DFT results

At the PBEsol level, Ru₄BiP in P4mm shows a formation energy of 0.22 eV atom⁻¹.
At the PBEsol level, Nb₂VSi₆ in C222 shows a formation energy of -0.62 eV atom⁻¹.
According to PBEsol, In₃Al₃As₂Sb₄ in P3m1 has a formation energy of -0.14 eV atom⁻¹.
According to SevenNet-0 (machine-learned potential), wurtzite CdTe in P6₃mc (-0.5% [11̄00] uniaxial strain) has an energy difference ΔE with respect to the unstrained lattice of 0.079 meV/atom and a uniaxial tensile stress (negative in compression) of -0.137 GPa.
At the PBE0 level, NaBiS2 in R-3m (at 1.5 GPa) shows a calculated direct gap Eg,dir of 2.905 eV. When NaBiS2 (alloy, Fm-3m) is measured, the band gap is 1.4 eV (nanostructure, optical absorption).
According to HSE03, Ga₄PAs₃ in R3m has a calculated band gap of 1.13 eV. Measurements on Ga4PAs3 (alloy, F-43m) find a band gap of 1.72 eV (film, photoluminescence).
According to TPSS, rutile GeO₂ in P4₂/mnm (external pressure of 9 GPa) has a cell volume per atom of 9.4 Å³ per atom. Experiment gives GeO2 (P42/mnm) at ambient pressure a volume of 9.21 Å³/atom (diffraction).
According to PBEsol, a two-dimensional structure of CdF₂ has a mean NN distance of 2.253 Å, a thickness t measured between outermost atomic centres of 1.990 Å, an a-axis length of 3.501 Å and an average distance from the F site to its 3 nearest neighbors of 2.253 Å.